Computed values

NbSe2 [P63/mmc, No. 194] / SCAN / density of states within about 0.2 eV of the Fermi level 0.878 states/eV per atom
InAl2Sb3 [P3m1, No. 156], neutral vacant Al site (Va_Al) (site 2 of 2), 24-atom supercell, referenced to the pure elements / DFT-LDA (remark: doubtful) / formation energy 2.04 eV
ordered PtGe0.5Si0.5 [Pmc21, No. 26], Fe-for-Pt substitution (Fe_Pt) (next to 4 Ge, 4 Pt and 2 Si), 1/16 substitution / r2SCAN meta-GGA (remark: doubtful: it includes the strain energy of another functional's geometry) / substitution energy 0.97 eV
LaPt2GeSi, film, in (010) orientation,, approximately 11 Å in thickness, {100}-oriented in the parent tetragonal frame, scandium in place of the outermost lanthanum / DFT (PBEsol) / density of states within about 0.2 eV of the Fermi level 0.521 states/eV per atom
Rb2KTaO8 [I-42m, No. 121] / HSE06@PBE / calculated band gap 5.56 eV
BaSrHfTiO6 [Pmm2] / PBEsol0 (remark: doubtful: it includes the strain energy of another functional's geometry) / energy of mixing from BaSrTi2O6 and BaSrHf2O6 in the Cm structure 4.395 meV/atom
TlGaTeS [R3m, No. 160], two-dimensional (2D) nanosheet, 2 ML / PBEsol+D3(BJ)-ATM / work function 4.44 eV
ordered Sn0.5Ge0.5 [R-3m, No. 166], Ga-for-Sn substitution (Ga_Sn), 1/14 substitution / DFT-LDA / density of states within about 0.4 eV of the Fermi level 0.205 states/eV per atom
GaAl2Sb3, film, in (11-20) orientation,, ~9 Å slab cut parallel to {110} of the cubic parent structure, with P occupying the outermost Sb sites / DFT (PBEsol) / ionization energy 5.04 eV
BaCu2O2 [I41/amd, No. 141] / DFT (PBEsol) / volume 16.3 Å³/atom; vs experiment: volume 16.48 Å³/atom (diffraction)
InGa2Al3Te6, two-dimensional (2D) nanosheet / DFT (PBE) / mean distance to the nearest neighbour 2.631 Å / height between the outermost atoms 5.148 Å / lattice constant a 7.210 Å / mean distance from Ga to its 4 nearest neighbours 2.649 Å / mean distance from In to its 4 nearest neighbours 2.812 Å
ordered K0.5Na0.5Ta0.5Nb0.5O3 [F-43m, No. 216], Mo-for-Nb substitution (Mo_Nb), 1/4 substitution / DFT (PBEsol) / lattice constant a 7.916 Å / mean distance from the doped site to its 6 nearest neighbours 1.940 Å / change in volume per atom -0.705 %